Simulation summary

Pt5SnP [P4/mmm]
functional: PBEsol
E_f: -0.4 eV atom⁻¹

MoRu2Ni [P4/mmm], -0.8% uniaxial strain along [100]
functional: SevenNet-l3i5 (machine-learned potential)
V/N: 14 A^3/atom

CaCoCuSi2 [No. 119]
functional: SevenNet-0 (machine-learned potential)
arithmetic mean of the Voigt and Reuss shear moduli: 40.04 GPa
E_Hill: 106.7 GPa
elastic stiffness coefficient c11: 154.5 GPa
elastic stiffness coefficient c12: 76.45 GPa
elastic stiffness coefficient c13: 85.74 GPa
elastic stiffness coefficient c33: 154.6 GPa

N-Nb2O5
functional: SCAN+rVV10
remark: doubtful: it includes the strain energy of another functional's geometry
E_f: -3.0 eV atom⁻¹
observed: Nb2O5 (phase not stated): formation enthalpy -463.2 kcal/mol (298 K)

NbTe2 [No. 194], -1% (0001) biaxial strain
functional: r²SCAN+D3(BJ)
remark: doubtful
ε⊥ (normal to the (0001) plane): 1.377 %

Ba3Sc2Cr2As2O5 [No. 139], -2% (100) biaxial strain
functional: PBEsol
V/N: 17 A^3/atom

TiO2 [No. 194]
functional: LDA
theoretical direct band gap: 3.293 eV
observed: TiO2 (anatase, I41/amd): smallest direct gap 3.98 eV (experiment quoted from earlier work)

V2Ni3Pd3 [Fmmm]
functional: PBEsol
E_f: -0.2 eV atom⁻¹

Pb3Ge5Se2Te6 [No. 8], [100] axis strained uniaxially by -0.5%
functional: PBEsol
remark: doubtful: the gap is so narrow that the bands may be inverted
harmonic mean of the directional hole effective masses: 0.101 m_0

CrIr5As [No. 123]
functional: WC
DOS within ~0.2 eV of EF: 0.605 states/eV per atom
spin polarization P close to the Fermi level: 20.16 %
largest on-site spin moment: 1.121 μ_B

TaIrCu4 [No. 216]
functional: SevenNet-l3i5 (machine-learned potential)
remark: without LO-TO splitting
top zone-centre optical mode: 394 1/cm

In4Al2N3Sb3 [No. 156], at p = 1.5 GPa
functional: r²SCAN+rVV10
V/N: 20 A^3/atom

Mg2Zn3S3Te2 [No. 160]
functional: HSE06
E_f: -1.0 eV atom⁻¹

HfPd4Al3 [No. 166], -3% biaxial strain parallel to (0001), zero out-of-plane strain
functional: r²SCAN
DOS within ~0.2 eV of EF: 0.454 states/eV per atom
strain energy Es: 35.38 meV atom⁻¹
⟨σ∥⟩ (tension positive): -13.35 GPa

TiWS2Se2 [P-3m1]
functional: GFN1-xTB (tight binding)
remark: doubtful: it relaxed to a cell whose proportions differ from the given one's by over 8%
V/N: 18 A^3/atom

MgRuIn [No. 38]
functional: r²SCAN
DOS within ~0.2 eV of EF: 0.371 states/eV per atom